Simulation summary

Q: What does r2SCAN give for ZrTaCSi (space group R3m, rhombohedral)?
A: The D_calc is 8.619 g/cc, the mean NN distance is 2.351 Å, the unit-cell edge length a is 3.238 Å, the c is 19.88 Å and the mean Zr-site bond distance (CN = 3) is 2.297 Å.

Q: What does PBE give for polar orthorhombic zirconium dioxide?
A: The D_calc is 5.880 g/cc, the mean NN distance is 2.076 Å, the unit-cell edge length a is 5.324 Å, the lattice parameter b is 5.098 Å, the c is 5.128 Å and the mean Zr-site bond distance (CN = 7) is 2.179 Å.
Measurements on it find a = 5.26, b = 5.068, c = 5.077 Å (diffraction, on the paper's own axes). Measurements on ZrO2 (phase not stated) find a density of 6.1 g/cm³ (ceramic, approximate value).

Task: estimate the PBEsol result for YInB2N4 (space group P2/m).
Answer: D_calc 4.450 g/cc, mean NN distance 1.583 Å, unit-cell edge length a 5.337 Å, lattice parameter b 3.510 Å, c 6.014 Å and lattice parameter β (conventional cell) 111.3 °

Q: What does rVV10 give for NbWSe4 (space group P-6m2, hexagonal)?
A: The D_calc is 7.413 g/cc, the mean NN distance is 2.605 Å, the unit-cell edge length a is 3.427 Å, the c is 13.05 Å and the mean Se-site bond distance (CN = 3) is 2.605 Å.

Q: What does r2SCAN give for GaB4N5 (space group R3m, rhombohedral)?
A: The D_calc is 4.389 g/cc, the mean NN distance is 1.569 Å, the unit-cell edge length a is 2.684 Å, the c is 33.28 Å and the mean Ga-site bond distance (CN = 4) is 1.837 Å.

Task: estimate the PBE result for InScAlN3 (space group Cm, monoclinic).
Answer: D_calc 4.659 g/cc, mean NN distance 2.000 Å, unit-cell edge length a 12.40 Å, lattice parameter b 3.391 Å, c 7.958 Å and lattice parameter β (conventional cell) 103.0 °

Q: What does r2SCAN give for B2 AgZn (-0.75% biaxial strain in the (001) plane)?
A: The D_calc is 9.302 g/cc, the mean NN distance is 2.719 Å, the minimum distance from Ag to its nearest neighbors is 2.719 Å, the longest Ag bond length in the first coordination shell is 2.719 Å and the lattice strain Δd/d0 of the (001) planes is 0.978 %.

Task: estimate the PBE result for Pb2HfTiO6 (space group Amm2, orthorhombic).
Answer: D_calc 8.793 g/cc, mean NN distance 2.046 Å, unit-cell edge length a 4.045 Å, lattice parameter b 8.042 Å, c 8.555 Å and mean Hf-site bond distance (CN = 5) 2.053 Å

Q: What does PBEsol give for HfSi3O8 (space group C2/m, monoclinic)?
A: The D_calc is 6.075 g/cc, the mean NN distance is 1.809 Å, the unit-cell edge length a is 8.568 Å, the lattice parameter b is 5.731 Å, the c is 4.353 Å and the lattice parameter β (conventional cell) is 92.28 °.

Q: What does PBE+D3(BJ) give for SnSSe (space group R3m)?
A: The D_calc is 5.631 g/cc, the mean NN distance is 2.712 Å, the unit-cell edge length a is 3.730 Å, the c is 16.87 Å and the mean Sn-site bond distance (CN = 6) is 2.728 Å.

Task: estimate the PBEsol result for CuHfTiBi3 (space group Pmm2, orthorhombic).
Answer: D_calc 11.60 g/cc, mean NN distance 2.884 Å, unit-cell edge length a 3.871 Å, lattice parameter b 3.990 Å, c 8.500 Å and average Bi-site bond length (first coordination sphere) 2.912 Å

Task: estimate the r2SCAN result for rock-salt strontium sulphide (space group Fm-3m, cubic).
Answer: D_calc 3.596 g/cc, mean NN distance 3.023 Å, unit-cell edge length a 6.047 Å and mean S-site bond distance (CN = 6) 3.023 Å
Experiment gives it a density of 3.7 g/cm³ (cubic, 288 K) and a = 6.02 Å (cubic).

Q: What does PBEsol give for rock-salt silver(I) chloride?
A: The D_calc is 5.897 g/cc, the mean NN distance is 2.722 Å, the unit-cell edge length a is 5.445 Å and the mean Ag-site bond distance (CN = 6) is 2.722 Å.
Experiment gives it a density of 5.56 g/cm³ (single crystal, 293 K) and a = 5.55 Å (cubic).

Q: What does PBEsol give for HfSe2 (space group P42/nmc)?
A: The D_calc is 8.128 g/cc, the mean NN distance is 2.647 Å, the unit-cell edge length a is 4.551 Å, the c is 6.635 Å and the mean Hf-site bond distance (CN = 8) is 2.827 Å.
When HfSe2 (P-3m1) is measured, the density is 7.46 g/cm³.

Q: What does LDA give for InAlO3 (space group Pm-3m, cubic)?
A: The D_calc is 6.501 g/cc, the mean NN distance is 1.974 Å, the unit-cell edge length a is 3.646 Å and the mean In-site bond distance (CN = 12) is 2.578 Å.

Q: What does r2SCAN give for Ba2BiTaO6 (space group P4/mmm, tetragonal)?
A: The D_calc is 7.955 g/cc, the mean NN distance is 2.255 Å, the unit-cell edge length a is 4.289 Å, the c is 8.629 Å and the mean Ba-site bond distance (CN = 12) is 3.043 Å.